At the PBEsol level, NiPO4 (space group I41md) shows a mean atomic volume of 8.4 Å³/atom.
According to LDA, ZrPt5Ag2 (space group I4/mmm) has a mean atomic volume of 15.5 Å³/atom.
According to rVV10, CH3I (space group P21/c, no. 14) has a mean atomic volume of 15.7 Å³/atom.
According to r2SCAN, Al4CoNb2 (space group Cm, no. 8) (spins alternating (001) planes) has a mean atomic volume of 15.4 Å³/atom.
At the HSE06 level, Cr10W (space group C2/m, no. 12) (+0.5% biaxial strain in the (010) plane) shows a mean atomic volume of 11.7 Å³/atom.
In experiments on unstrained BaSi2 (P-3m1), the volume is 25.20 Å³/atom (diffraction). According to SevenNet-0 (machine-learned potential), BaSi2 (space group P4332) (-1.5% biaxial strain in the (001) plane) has a mean atomic volume of 25.7 Å³/atom.
According to rev-vdW-DF2, POCl3 (space group Pmn21, no. 31) (at 1.5 GPa) has a mean atomic volume of 24.1 Å³/atom.
At the PET-OMat-S (machine-learned potential) level, AlIn7Sb8 (space group Amm2, no. 38) (-2% uniaxial strain along [010]) shows a mean atomic volume of 35.4 Å³/atom.
According to PET-OMat-S (machine-learned potential), Ga4AuAg2Sr (space group I4/mmm, no. 139) (+1.2% uniaxial strain along [001]) (remark: doubtful: it relaxed to a cell whose proportions differ from the given one's by over 8%) has a mean atomic volume of 21.9 Å³/atom.
According to HSE06+D3, GeH2ClI (space group Pna21) has a mean atomic volume of 26.3 Å³/atom.
According to HSE06, Cr2AgScO8 (space group I-4m2, no. 119) (at 12 GPa) has a mean atomic volume of 11.4 Å³/atom.
At the EAM (force field) level, Co2Pt3Ni2 (space group I4mm) (+2.4% uniaxial strain along [110]) (remark: doubtful) shows a mean atomic volume of 12.4 Å³/atom.